Calculations on InBN<sub>2</sub> (P-4m2) with SCAN yield a computed smallest direct gap of 1.079 eV.

With PBE, we obtain for TaHf<sub>2</sub>C<sub>3</sub> (P-3m1) a formation energy of -0.9 eV per atom.

As measured, unstrained RbYS2 (R-3m) has a volume of 26.95 Å³/atom (302 K, diffraction). With PBEsol, we obtain for RbYS<sub>2</sub> (R-3m) (-2% equibiaxial strain in (0001)) a volume of 26 Å³ per atom.

Calculations on NiSn<sub>2</sub> (P-3m1) with PBEsol yield a formation energy of -0.1 eV per atom.

Calculations on ordered Sc<sub>0.5</sub>Ga<sub>0.5</sub>N (P3m1) (-1.5% equibiaxial strain in (0001)) with PET-OMat-S (machine-learned potential) yield an energy relative to the unstrained cell of 4.498 meV/atom and a mean in-plane stress, positive in tension of -3.747 GPa.

Calculations on Na<sub>2</sub>In<sub>2</sub>Se<sub>3</sub>S (Cm) with LDA yield a hole mass (harmonic mean over directions) of 0.614 m_e and an energy of mixing from NaInS2 and NaInSe2 in the R-3m structure of 5.919 meV/atom.

Calculations on ordered AlAs<sub>0.5</sub>P<sub>0.5</sub> (P-4m2) with PET-OMat-S (machine-learned potential) yield an energy of mixing from AlP and AlAs in the F-43m structure of 6.664 meV/atom.

With r2SCAN, we obtain for Zr3TaC4 (Pm-3m) a density of states within about 0.4 eV of the Fermi level of 0.191 states/eV per atom.